Calculated properties

[HSE06] AlC3Ge3N in Pm, #6: volume = 11.6 Å³ per atom
[OFR2] Sr2CaO3 in P-3m1: volume = 15.8 Å³ per atom
[PBEsol] MoNb in Cmmm, #65: volume = 16.3 Å³ per atom
[r2SCAN] BaLaO6SrTa in Cm, #8: volume = 15.7 Å³ per atom
[PET-OMat-S (machine-learned potential)] B19 TiPt in Pmma, +1.5% uniaxial strain along [001]: volume = 15.8 Å³ per atom [observed: unstrained TiPt (Pm-3m): volume = 16.26 Å³/atom (diffraction)]
[HISS] Gd3OSc in Pm-3m, #221, biaxially strained by +2.4% in the (001) plane (remark: not the ground state): volume = 25.3 Å³ per atom
[MS-B86bl] Al2GaP3 in I-4m2, #119, biaxially strained by +1% in the (001) plane: volume = 21.0 Å³ per atom
[GAM] B3N2P in I-4m2, #119, biaxially strained by +0.75% in the (110) plane: volume = 7.8 Å³ per atom
[r2SCAN] MoSi2Ta5 in P-4m2, #115: volume = 16.2 Å³ per atom
[r²SCAN+rVV10] ZrRhNiGa in F-43m: volume = 14.8 Å³ per atom
[r2SCAN] NbRb3SeTe3 in R3m, #160, biaxially strained by -1.2% in the (0001) plane: volume = 41.5 Å³ per atom
[HSE06] Ca2Cu4SeTe3 in Cm, #8, 6 GPa: volume = 21.1 Å³ per atom
[HISS] C2Nb4PSn in P-6m2, #187: volume = 14.4 Å³ per atom
[HSE06] NbTa6 in R-3, #148: volume = 18.1 Å³ per atom
[PET-OMAD-S (machine-learned potential)] Cd3HgTe4 in P-4m2, #115: volume = 34.4 Å³ per atom
[MEAM (force field)] Fe2MnNi3 in P4/mmm, #123: volume = 11.7 Å³ per atom
[vdW-DF-cx] Br2CsRb in P-6m2, #187: volume = 43.1 Å³ per atom
[PBEsol+D4] AgBiF4 in P4/mmm, #123: volume = 14.8 Å³ per atom
[rSCAN] C4Ge3Ti in P3m1, #156: volume = 12.4 Å³ per atom
[r²SCAN+rVV10] In4NiPd in P4/mmm, #123: volume = 20.4 Å³ per atom
[HSE06] GePtTe in Pmn2_1, #31: volume = 21.3 Å³ per atom
[revPBE0] Sn4SSeTe2 in R3m: volume = 30.4 Å³ per atom
[HISS+SOC] Cd2Cl7Tl3 in I4/mmm, #139: volume = 29.2 Å³ per atom
[PBEsol] Li3Sb in Fm-3m: volume = 17.1 Å³ per atom [observed: volume = 17.75 Å³/atom (diffraction)]
[rev-vdW-DF2] VWAl in I4mm: volume = 14.8 Å³ per atom
[MS-B86bl] CoSiSr in P4/nmm, #129: volume = 23.2 Å³ per atom
[r²SCAN+SOC] BaGa3Sr2 in P-1, #2: volume = 35.9 Å³ per atom
[SevenNet-l3i5 (machine-learned potential)] O3Y2 in Pbcn, #60: volume = 14.5 Å³ per atom [observed: O3Y2 (Ia-3): volume = 14.91 Å³/atom (diffraction)]
[MS0] Ti4IrZn in P4/mmm: volume = 15.7 Å³ per atom
[MS0] GeLi2S2Se2Sr in C2, #5, biaxially strained by +2% in the (001) plane: volume = 23.4 Å³ per atom
[PET-OMAD-S (machine-learned potential)] OPt4S3 in I-42m, #121: volume = 16.7 Å³ per atom
[BEEF-vdW] AsPRu in Pmn2_1, #31: volume = 16.1 Å³ per atom